Q: What does HSE06@PBE give for trigonal MgGe₂ZrO₅ (P3m1) (ε_biax = +0.75% in the (0001) plane)?
A: The calculated minimum direct energy gap is 2.639 eV.

Task: estimate the DFT-PBEsol result for trigonal Hg₅MgSe₃Te₃ (P3m1) (remark: doubtful: the k-mesh, or the interpolation on it, may be too coarse).
Answer: Voigt–Reuss–Hill shear modulus 11.18 GPa, Hill-averaged Young's modulus 30.93 GPa, elastic stiffness coefficient c11 59.68 GPa, elastic stiffness coefficient c12 43.14 GPa, VRH Poisson's ratio 0.383 and longitudinal sound velocity vl (polycrystalline) 2.846 km s⁻¹

Task: estimate the DFT (LDA) result for hexagonal TaCo₆GeSi (P6̄) (ferromagnetic).
Answer: DOS within ~0.2 eV of EF 1.125 states/eV per atom, spin polarization near EF -22.09 % and highest spin moment of any atom 0.510 Bohr magnetons

Task: estimate the GW (G0W0@PBE) result for monoclinic Ge₄SSe₂Te (Pm) (ε_biax = +2.25% in the (001) plane).
Answer: calculated VBM–CBM gap 1.17 eV

Task: estimate the DFT-PBE result for SnGe2Se3 (Cm) (+0.8% biaxial strain in the (001) plane).
Answer: longest Se bond length in the first coordination shell 3.208 Å and strain perpendicular to the (001) plane -0.834 %

Task: estimate the DFT (LDA) result for orthorhombic Sn₂GeSi (Pmm2) (ε_biax = +0.5% in the (001) plane).
Answer: cell volume per atom 27.0 Å3/atom

Q: What does DFT-PBE give for monoclinic titanium orthosilicate (C2) (ε_biax = +1% in the (001) plane)?
A: The a-axis lattice constant is 5.700 Å, the b is 9.873 Å, the unit-cell parameter c is 9.068 Å, the ρ is 1.822 g/cm^3, the ⟨dNN⟩ is 1.684 Å and the min. Ti–1NN distance is 1.814 Å.

Task: estimate the PBEsol+U result for monoclinic TiHfSe₄ (P2₁/m) (remark: doubtful).
Answer: directionally averaged hole effective mass (harmonic mean) 0.609 m0

Q: What does revPBE give for trigonal PbCdTe₂ (P3m1)?
A: The CBM effective mass is 0.22 m0.

Q: What does DFT (LDA) give for hexagonal zinc tin nitride (P6̄m2)?
A: The cell volume per atom is 14.2 Å3/atom.

Q: What does LAK give for cubic Co₇Ti₄Ge₆ (Im3̄m)?
A: The DOS within ~0.4 eV of EF is 0.519 states/eV per atom.

Task: estimate the revPBE result for orthorhombic Ti₂CaSrO₆ (Cmcm) (remark: doubtful).
Answer: directionally averaged hole effective mass (harmonic mean) 1.498 m0

Task: estimate the DFT-PBEsol result for triclinic Sn₂Hf₂SeS₇ (P1) ((001)-plane biaxial strain: +1.5%, cell clamped out of plane).
Answer: ⟨dNN⟩ 2.564 Å, min. S–1NN distance 2.516 Å and longest S bond length in the first coordination shell 2.903 Å

Q: What does SevenNet-l3i5 (machine-learned potential) give for rhombohedral GaInSc₃N₅ (R3m)?
A: The formation energy per atom is -1.10 eV per atom.

Q: What does DFT-r2SCAN give for Cu3Au-type Pt₃Ti (remark: doubtful)?
A: The DOS within ~0.2 eV of EF is 0.291 states/eV per atom.

Task: estimate the PET-OMat-S (machine-learned potential) result for tetragonal HgCdZn₂S₄ (P4̄2m).
Answer: formation energy per atom -0.58 eV per atom

Task: estimate the MS2 result for orthorhombic zirconium titanate (Pnc2).
Answer: calculated minimum direct energy gap 3.619 eV
In the lab, ZrTiO4 (alloy, Pbcn) shows a band gap of 3.65 eV (diffuse reflectance at room temperature).

Task: estimate the GFN1-xTB (tight binding) result for GaB5N4As2 (P3m1).
Answer: cell volume per atom 11.0 Å3/atom

Q: What does PET-OMat-S (machine-learned potential) give for Mg2Cd2SSeTe2 (Pmm2) (+1% biaxial strain in the (001) plane)?
A: The cell volume per atom is 30.8 Å3/atom.

Q: What does DFT-PBE give for FePd (P63/mmc)?
A: The a-axis lattice constant is 2.719 Å, the unit-cell parameter c is 8.694 Å, the ρ is 9.680 g/cm^3 and the ⟨dNN⟩ is 2.681 Å.

Q: What does DFT (LDA) give for a nanosheet of LuSBr?
A: The E_vac − E_CBM is 4.19 eV.

Task: estimate the MACE-MPA-0 (machine-learned potential) result for orthorhombic WNb (Cmmm).
Answer: structural energy difference relative to the Cmme form -14.14 meV per atom

Task: estimate the revPBE result for orthorhombic PbHfSi₂O₈ (Imm2) (under an applied pressure of 5 GPa).
Answer: CBM effective mass 0.29 m0

Task: estimate the HSE06@PBE result for monoclinic Ge₄S₂SeTe (Pm) (+1% axial strain in the [100] direction).
Answer: calculated VBM–CBM gap 1.06 eV